When Fe<sub>3</sub>Ge (#139) is calculated with r²SCAN+rVV10, the net magnetization is 1.9 μB/atom. When Fe3Ge (hexagonal DO19, P63/mmc) is measured, the saturation moment per atom is 1.637 μB (5 K, VSM magnetometry).